DFT results

Formula  Space group  System  measured  Theory  Remark  Electron affinity [eV]
BiI3-type VBr<sub>3</sub>  -  isolated sheet, 2 layers  -  r2SCAN  -  5.79
Ba2S3  I41md  (110) surface, 8.6 Å film  -  PBE+D3(BJ)  -  2.02
Cd5S3Se2  R3m  (11-20) surface, 6.3 Å film  -  PBEsol  -  4.15
BiMnSbTe<sub>4</sub>  -  isolated sheet  -  LDA  -  4.45
2H-MoTe<sub>2</sub>  P6<sub>3</sub>/mmc  isolated sheet, 1 layer  MoTe2 (P63/mmc): electron affinity 4.14 eV (film, 5.6 nm, UPS valence edge combined with the Tauc gap)  HSE06@PBE  -  3.33
antifluorite Li<sub>2</sub>S(111)  -  16.5 Å film  -  HSE03  -  1.02
SnGeO<sub>4</sub>(010)  Cmmm  6.6 Å film  -  PBEsol  -  6.38
PbFCl(11-20)  P6<sub>3</sub>/mmc  4.3 Å film  -  LDA  -  3.09
tetragonal HfSrO<sub>3</sub>(100)  I4/mcm  5.7 Å film  -  PBEsol  -  1.62
alpha-GeSe  -  isolated sheet, 3 layers  GeSe (Pnma): electron affinity 4.27 eV (ionisation energy less the band gap)  vdW-DF-cx  -  3.73
Hf3S2Se2Te2  C2/m  sheet, 2 layers  -  r2SCAN+D3(BJ)  -  4.94
BeSnP2  I-42d  (110) surface, 9.5 Å film  -  BLYP  -  4.46
SnZrSSe<sub>3</sub>  Cm  isolated sheet, 1 layer  -  HSE06@PBE  -  4.86
KCsH<sub>2</sub>F<sub>4</sub>(100)  I422  8.9 Å film  -  PBEsol  doubtful: the cells may differ in a second way, such as a distortion that only some of them made, so their differences needn't come from the stated change  1.16
GeAsSe  Pnna  sheet, 3 layers  -  HSE06  -  3.74
AlIn<sub>2</sub>PSb<sub>2</sub>(010)  Cm  8.8 Å film  -  LDA  -  4.13
Si2GeSn  R3m  (11-20) surface, 4.1 Å film, hydrogen-capped  -  r2SCAN  -  2.90
layered hexagonal AlN  P63/mmc  (10-10) surface, 14.3 Å film  AlN (phase not stated): electron affinity 1.9 eV (clean surface, approximate)  PBE  -  2.85
Ge<sub>3</sub>Si(10-10)  P6<sub>3</sub>mc  13.7 Å film, hydrogen-capped  -  HSE06  -  3.42
Sc3Al2N5  C2/m  (100) surface, 13.2 Å film  -  PBEsol  -  3.17
Nb2Se3  P21/m  (010) surface, 5.2 Å film  -  r2SCAN+D3(BJ)-ATM  -  4.48
rutile SnO2  P42/mnm  (001) surface, 8.0 Å film  SnO2 (P42/mnm): electron affinity 4.3 eV  LDA  -  6.26
hexagonal ZnTe(10-10)  P6<sub>3</sub>mc  14.8 Å film  ZnTe (cubic, F-43m): electron affinity 3.5 eV  PBEsol  -  3.56
AlP(0001)  R-3m  6.6 Å film  -  revTPSS  -  3.20
AlGaAsSb(010)  Cm  6.3 Å film  -  PBE  -  4.48
Bi<sub>2</sub>OS<sub>2</sub>  -  isolated sheet  -  PBE0@PBE  -  3.65
zinc-blende BiTl(110)  -  4.8 Å film  -  r2SCAN+SOC  -  3.97
Mo<sub>3</sub>WO<sub>12</sub>  Amm2  isolated sheet, 1 layer  -  PBE  doubtful  8.05
Pb<sub>5</sub>Se<sub>4</sub>Te(100)  C2/m  12.6 Å film  -  optB86b-vdW  -  4.09
ZnMg<sub>2</sub>Cl<sub>6</sub>  -  Se substituting for Cl (Se<sub>Cl</sub>) (next to 1 Mg and 2 Zn) in a sheet, 1 in 18  -  PBE  doubtful  6.62
Mo<sub>2</sub>SSe<sub>3</sub>  C2/m  isolated sheet, 1 layer  -  PBE0@PBE  doubtful  3.30
CaH2O2  -  sheet  -  HSE06@PBE  -  0.99